Computed values

formula & symmetry & case & theory & remark & result & experiment \\
\hline
In2Ga2As3Sb & Pm & +3% biaxial strain in the (001) plane & PBEsol+D3(BJ) & - & cell volume per atom 27.0 Å³/atom & - \\
Sr$_2$TiNbO$_6$ & P4/mmm & +2.4% uniaxial strain along [001], other dimensions held & PET-MAD-S 1.6 (machine-learned potential) & - & strain energy 6.793 meV/atom; longitudinal stress in uniaxial tension (+) or compression (−) 6.991 GPa & - \\
iron orthoniobate (FeNbO$_4$) & Cmmm & no spin & DFT-LDA & - & cell volume per atom 9.9 Å³/atom & FeNbO4 (P2/c): volume 10.82 Å³/atom (diffraction) \\
stannous oxide (SnO) & - & ultrathin sheet, +1.5% uniaxial strain along a shortest lattice vector & DFT-LDA & - & CBM depth below vacuum 2.74 eV & - \\
In$_2$SbBi & P2$_1$/m & +1.6% biaxial strain in the (001) plane & DFT (PBE) & - & average DOS within approximately ±0.2 eV of the Fermi level 0.294 states/eV per atom; mean in-plane normal stress in the tension-positive convention 0.586 GPa & - \\
antifluorite Na2Se & Fm-3m & +2% biaxial strain in the (110) plane, other dimensions held & DFT (PBEsol) & - & mean nearest-neighbour (NN) spacing 2.952 angstrom; distance from sodium to the closest atom in its first coordination shell 2.952 angstrom; maximum first-shell bond length around sodium 2.982 angstrom & - \\
Zr$_2$MoRh$_3$ & R-3m & - & DFT (PBEsol) & doubtful: it includes the strain energy of another functional's geometry & formation enthalpy -0.52 eV/atom & - \\
ordered SnSe$_{0.5}$Te$_{0.5}$ & P4/mmm & - & MACE-MPA-0 (machine-learned potential) & - & formation enthalpy -0.35 eV/atom & - \\
CdCl2 & R-3m & +1% uniaxial strain along [11-20] & HSE06@PBE & - & calculated energy gap 4.69 eV & unstrained CdCl2 (R-3m): band gap 6.4 eV (single crystal, near-normal-incidence reflectance) \\
Ta$_2$PdSe$_6$ & - & ultrathin sheet, -1.6% uniaxial strain in its plane, at right angles to a shortest lattice vector & DFT (PBEsol) & - & average DOS within approximately ±0.2 eV of the Fermi level 0.177 states/eV per atom; strain energy 2.324 meV/atom; uniaxial stress (tension positive) -1.307 N/m & - \\
Ti$_2$CrCo$_3$ & P6$_3$/mmc & - & DFT (PBE) & - & cell volume per atom 12.4 Å³/atom & - \\
ZrTiN2 & P4/mmm & -1.5% uniaxial strain along [001] & PET-MAD-S 1.6 (machine-learned potential) & - & strain energy 4.209 meV/atom; longitudinal stress in uniaxial tension (+) or compression (−) -8.147 GPa & - \\
TaSnSe$_4$ & P2/m & - & PBE+D3(BJ) & - & formation enthalpy -0.54 eV/atom & - \\
TaSi & Cmmm & - & r2SCAN meta-GGA & - & cell volume per atom 15.6 Å³/atom & - \\
Ta2O5 & Pbam & - & PBE0 & - & calculated energy gap 5.21 eV & Ta2O5 (Amm2): band gap 4.0 eV (powder, diffuse reflectance) \\
Hf2ZrCr2N5 & I4/mmm & - & DFT (PBE) & - & average DOS within approximately ±0.2 eV of the Fermi level 0.375 states/eV per atom; spin polarisation near the Fermi level 21.26 % & - \\
SiGe & P63/mmc & - & r2SCAN meta-GGA & doubtful: it includes the strain energy of another functional's geometry & total energy with respect to the I-4m2 structure 23.62 meV/atom & - \\
La$_2$ScBiO$_6$ & Fm-3m & - & MACE-MPA-0 (machine-learned potential) & - & cell volume per atom 15.4 Å³/atom & - \\
CoPtNi2 & Pmmm & - & EAM (force field) & - & lowest zone-center optical phonon frequency (negative if imaginary) 89.59 cm-1 & - \\
ordered Ge$_{0.5}$Sn$_{0.5}$O$_2$ & Cmmm & - & DFT (PBE) & - & lowest zone-center optical phonon frequency (negative if imaginary) 120.7 cm-1 & - \\
Sc2Ge3Te6 & R3m & +2% biaxial strain in the (0001) plane & rev-vdW-DF2 & - & lattice strain perpendicular to the (0001) planes -1.963 % & - \\
MgCdZn2O4 & Pm & +3% biaxial strain in the (100) plane, other dimensions held & DFT (PBE) & - & electron effective mass m* 0.15 m0 & - \\
Ca$_3$SiO & Imma & -1% biaxial strain in the (001) plane & DFT (PBE) & - & strain energy 1.930 meV/atom; mean in-plane normal stress in the tension-positive convention -1.376 GPa & - \\
γ-InSe & R3m & +2% uniaxial strain along [11-20], other dimensions held & PBE+D3 & doubtful: the gap is so narrow that the bands may be crossed or inverted & calculated energy gap 0.09 eV & unstrained InSe (γ, R3m): band gap 1.29 eV \\